With DFT-r2SCAN, we obtain for Y2Rh3Si5 (space group Ibam) a nearest-neighbour bond length d(Rh–Si) of 2.33 Å and a nearest-neighbour bond length d(Y–Si) of 2.96 Å.
With r2SCAN+rVV10, we obtain for CaCl2 (space group Pbcn) a B/G of 2.86, a speed of sound (longitudinal) of 4.68 km s⁻¹, a shear sound velocity of 2.29 km s⁻¹, a mean sound velocity vm of 2.57 km s⁻¹, a Debye characteristic temperature of 254 K and a κL,min of 0.57 W/(m K).
With DFT-HSE06, we obtain for Zr4AlS8 (space group F-43m, no. 216) a max abs(m) in Zr atomic spheres of 0.20 Bohr magnetons.
With DFT-r2SCAN, we obtain for TaTi4C5 (space group I4/m, no. 87) an imaginary part of the dielectric constant due to interband transitions at 0.5 eV of 11, an imaginary part of the dielectric constant due to interband transitions at 0.75 eV of 7.6, an imaginary part of the dielectric constant due to interband transitions at 1 eV of 7.6, an imaginary part of the dielectric constant due to interband transitions at 1.25 eV of 8.0, an imaginary part of the dielectric constant due to interband transitions at 1.5 eV of 9.4 and an imaginary part of the dielectric constant due to interband transitions at 2 eV of 16.
With DFT-r2SCAN, we obtain for AuGeAs2 (space group I-42d, no. 122) a PDOS(EF) of gold 5d orbitals per eV per atom of Au of 0.27, a PDOS(EF) of germanium 4s orbitals per eV per atom of Ge of 0.025, a PDOS(EF) of germanium 4p orbitals per eV per atom of Ge of 0.12, a PDOS(EF) of arsenic 4s orbitals per eV per atom of As of 0.028 and a PDOS(EF) of arsenic 4p orbitals per eV per atom of As of 0.53.
Calculations on LaSe2 (space group P4bm, no. 100) with DFT-HSE06 yield a calculated min. direct gap of 1.22 eV and a calculated electronic band gap Eg with SOC included of 0.70 eV. In the lab, LaSe2 (P21/c) shows a band gap of 1.06 eV (film, optical transmission).
Calculations on Cu5PdGe2 (space group Pbam, no. 55) with DFT-r2SCAN yield a palladium electric field gradient (Vzz) of -6.44 ×10²¹ V/m², an asymmetry parameter of the electric field gradient at Pd of 0.25, a Pd quadrupolar coupling magnitude of 103 MHz, a highest nuclear quadrupole resonance frequency of palladium of 30.4 MHz, a germanium electric field gradient (Vzz) of 2.32 ×10²¹ V/m² and an asymmetry parameter of the electric field gradient at Ge of 0.84.
With DFT-r2SCAN, we obtain for Ag5SiS4 (space group Pmmn, no. 59) an Ag 4d PDOS per atom integrated over occupied states of 9.8, an Ag 4d-band center vs. EF (occupied states) of -4.40 eV, a Si 3p PDOS per atom integrated over occupied states of 2.2, a S 3p PDOS per atom integrated over occupied states of 4.8 and a S 3p-band center vs. EF (occupied states) of -4.27 eV.